Calculated properties

| compound | symmetry | case | functional | remark | top zone-centre optical mode [cm-1] | observed |
|---|---|---|---|---|---|---|
| chalcopyrite ZnSiAs2 | - | - | PBEsol | without LO-TO splitting | 389 | - |
| CuAl3P2Se2 | P-4m2, no. 115 | - | r2SCAN | without LO-TO splitting | 454 | - |
| r-BN | R3m | +2% biaxial strain in the (0001) plane | LDA | without LO-TO splitting | 1305 | unstrained BN (rhombohedral, ABC stacking, R3m): highest zone-centre phonon 1366 cm⁻¹ (powder, Raman spectroscopy) |
| NiCu3Ag2 | P-3m1, no. 164 | - | vdW-DF-cx | without LO-TO splitting | 293 | - |